{"formula": "LaRu2AsP", "sg": "I4mm, no. 107", "xc": "MS1", "mean atomic volume [Å3/atom]": 18}
{"formula": "AlB2-type ZrB2", "sg": "P6/mmm", "case": "-1% biaxial strain in the (10-10) plane", "experiment": "unstrained ZrB2 (P6/mmm): volume 10.18 Å³/atom (diffraction)", "xc": "SCAN", "mean atomic volume [Å3/atom]": 10}
{"formula": "trigonal barium disilicide", "sg": "P-3m1, no. 164", "case": "biaxially strained by -1.5% in the (0001) plane", "experiment": "unstrained BaSi2 (P-3m1): volume 25.20 Å³/atom (diffraction)", "xc": "r2SCAN", "mean atomic volume [Å3/atom]": 25}
{"formula": "B2AsSb", "sg": "R3m, no. 160", "case": "biaxially strained by +2.4% in the (0001) plane", "xc": "r2SCAN", "mean atomic volume [Å3/atom]": 17}